Task: estimate the PBEsol result for NbW (P4/nmm) (remark: without LO-TO splitting).
Answer: highest phonon wavenumber at q = 0 (without LO–TO splitting) 258 1/cm

Q: What does r²SCAN give for AgCo$_{3}$NbNi (R3m) (remark: without LO-TO splitting)?
A: The highest phonon wavenumber at q = 0 (without LO–TO splitting) is 376 1/cm.

Q: What does PBEsol give for InAl4SbAs4 (R3m) (+1% biaxial strain in the (11-20) plane) (remark: without LO-TO splitting)?
A: The highest phonon wavenumber at q = 0 (without LO–TO splitting) is 365 1/cm.

Q: What does SevenNet-0 (machine-learned potential) give for OScZr (P4/nmm) (remark: without LO-TO splitting)?
A: The highest phonon wavenumber at q = 0 (without LO–TO splitting) is 468 1/cm.

Task: estimate the BEEF-vdW result for 2H-Se$_{2}$V (P6$_{3}$/mmc) (remark: without LO-TO splitting).
Answer: highest phonon wavenumber at q = 0 (without LO–TO splitting) 338 1/cm

Q: What does r²SCAN give for Al$_{3}$Ga$_{2}$In$_{2}$Sb$_{7}$ (R3m) (remark: without LO-TO splitting)?
A: The highest phonon wavenumber at q = 0 (without LO–TO splitting) is 326 1/cm.

Task: estimate the HSE06+D3 result for O$_{2}$S (P2$_{1}$2$_{1}$2$_{1}$) (sheared by +3% between the [001] and [010] axes) (remark: without LO-TO splitting).
Answer: highest phonon wavenumber at q = 0 (without LO–TO splitting) 1364 1/cm
As measured, unstrained O2S (Aea2) has a highest zone-centre phonon of 1322 cm⁻¹ (infrared absorption).

Q: What does GFN1-xTB (tight binding) give for Al$_{4}$As$_{2}$NP (P$\bar{4}$2m) (remark: without LO-TO splitting)?
A: The highest phonon wavenumber at q = 0 (without LO–TO splitting) is 404 1/cm.

Q: What does PET-OMat-S (machine-learned potential) give for Ag$_{2}$BeS$_{4}$Sn (I$\bar{4}$) (remark: without LO-TO splitting)?
A: The highest phonon wavenumber at q = 0 (without LO–TO splitting) is 492 1/cm.

Task: estimate the HSE06 result for CuPd$_{2}$Sn$_{4}$ (R$\bar{3}$m) (sheared by +5.4% between the [0001] and [1$\bar{1}$00] axes) (remark: without LO-TO splitting).
Answer: highest phonon wavenumber at q = 0 (without LO–TO splitting) 208 1/cm

Task: estimate the r2SCAN+D3(BJ)-ATM result for LiNbO3-type GeO$_{3}$Zn (remark: without LO-TO splitting).
Answer: highest phonon wavenumber at q = 0 (without LO–TO splitting) 758 1/cm

Task: estimate the CHGNet 0.3.0 (machine-learned potential) result for MgO$_{5}$Ta$_{2}$ (Cmcm) (remark: doubtful: it relaxed to a cell whose proportions differ from the given one's by over 8%; without LO-TO splitting).
Answer: highest phonon wavenumber at q = 0 (without LO–TO splitting) 804 1/cm

Task: estimate the r²SCAN result for CaFS (C2/m) (remark: without LO-TO splitting).
Answer: highest phonon wavenumber at q = 0 (without LO–TO splitting) 519 1/cm

Q: What does PBEsol give for AgCaH$_{6}$Rh (F$\bar{4}$3m) (remark: without LO-TO splitting)?
A: The highest phonon wavenumber at q = 0 (without LO–TO splitting) is 1904 1/cm.

Task: estimate the PBEsol result for In4AlP3Sb2 (Imm2) (at 4 GPa) (remark: without LO-TO splitting).
Answer: highest phonon wavenumber at q = 0 (without LO–TO splitting) 397 1/cm

Task: estimate the MACE-MPA-0 (machine-learned potential) result for TaPt (Pmma) (remark: without LO-TO splitting).
Answer: highest phonon wavenumber at q = 0 (without LO–TO splitting) 143 1/cm

Q: What does MACE-MPA-0 (machine-learned potential) give for O$_{9}$Si$_{4}$Sn (C2) (remark: without LO-TO splitting)?
A: The highest phonon wavenumber at q = 0 (without LO–TO splitting) is 1043 1/cm.

Task: estimate the PBEsol result for AuBiOSe (Cmme) (remark: without LO-TO splitting).
Answer: highest phonon wavenumber at q = 0 (without LO–TO splitting) 392 1/cm

Q: What does PET-OMat-S (machine-learned potential) give for CGe$_{2}$Sn (R3m) (remark: without LO-TO splitting)?
A: The highest phonon wavenumber at q = 0 (without LO–TO splitting) is 570 1/cm.

Q: What does r²SCAN give for CSi$_{5}$ (P3m1) (remark: without LO-TO splitting)?
A: The highest phonon wavenumber at q = 0 (without LO–TO splitting) is 736 1/cm.

Task: estimate the r2SCAN+rVV10 result for CrGa$_{2}$S$_{4}$ (P$\bar{3}$m1) ((0001) in-plane biaxial strain of -1.5%) (remark: without LO-TO splitting).
Answer: highest phonon wavenumber at q = 0 (without LO–TO splitting) 382 1/cm

Q: What does r²SCAN give for Si (Ia$\bar{3}$) (+3% [001] uniaxial strain, lateral dimensions fixed) (remark: without LO-TO splitting)?
A: The highest phonon wavenumber at q = 0 (without LO–TO splitting) is 447 1/cm.
Experiment gives unstrained Si (diamond, Fd-3m) a highest zone-centre phonon of 520.2 cm⁻¹ (single crystal, 298 K, Raman scattering).

Q: What does rVV10 give for Se$_{2}$Te$_{2}$TiZr (P3m1) (remark: without LO-TO splitting)?
A: The highest phonon wavenumber at q = 0 (without LO–TO splitting) is 265 1/cm.

Q: What does PBEsol give for AgAu$_{2}$ISe$_{3}$Te (Cm) (+1.5% uniaxial strain parallel to [001]) (remark: without LO-TO splitting)?
A: The highest phonon wavenumber at q = 0 (without LO–TO splitting) is 213 1/cm.